compound & symmetry & case & theory & remark & result & expt. \\
\hline
Sr2PdAl & R3m & (11-20) surface, 4.4 Å film & GGA-PBEsol & doubtful & near-Fermi-level density of states (DOS, window half-width ≈ 0.2 eV) 0.781 states/eV per atom & - \\
Li$_2$O$_4$PbRb$_2$(010) & C2/m, No. 12 & 3.4 Å thick & GGA-PBEsol & - & γ$_{surf}$ 0.6 J/m² & - \\
AgBiP$_2$S$_6$ & P$\bar{1}$, No. 2 & - & r²SCAN & - & cell length a 6.456 Å; lattice constant b 7.348 Å; c 9.811 Å & a = 6.383, b = 7.144, c = 9.537 Å (single crystal, 298 K, single-crystal X-ray diffraction, on the paper's own axes) \\
Ni$_4$Sb$_3$SnSr$_2$ & P$\bar{4}$m2, No. 115 & neutral nickel vacancy (V$_{Ni}$) (site 2 of 3), supercell size: 30 atoms, reference: pure elements & HSE & doubtful: it includes the strain energy of another functional's geometry & formation energy E$_f$ 0.5 eV & - \\